formula  space group  system  functional  remark  result  experiment
AlGa2In3P6  No. 8  -  LDA  -  electron effective mass 0.10 mₑ  -
YNbO4  I-4m2  on the lattice of TiNbO4  PBEsol  -  calculated E_gap 1.92 eV  unstrained YNbO4 (monoclinic fergusonite, C2/c): band gap 4.56 eV (powder, 300 K, diffuse reflectance)
Zn3YPAs2  No. 187  -  PBE0@PBE  -  calculated E_gap 2.00 eV  -
Ti4HfN5  No. 87  uniaxial [100] strain of -1.6%  PBE  -  electronic density of states near the Fermi level (within about 0.2 eV) 0.423 states/eV per atom; strain energy 4.025 meV/atom; uniaxial tensile stress (negative in compression) -8.140 GPa  -
Hf2ScCsO6  No. 38  -  PBE  doubtful  electron effective mass 1.69 mₑ  -
AuCs2SbBr6  No. 123  -  PET-MAD-S 1.6 (machine-learned potential)  -  c44 6.56 GPa  -
Ge2C  No. 156  using the Si2C cell parameters  SCAN  -  electronic density of states near the Fermi level (within about 0.4 eV) 0.120 states/eV per atom  -
Ti2InC  P63/mmc  at 6 GPa  LDA (VWN)  -  calculated E_gap 0.00 eV  Ti2InC (P63/mmc) at ambient pressure: band gap 0 eV (a metal, no gap)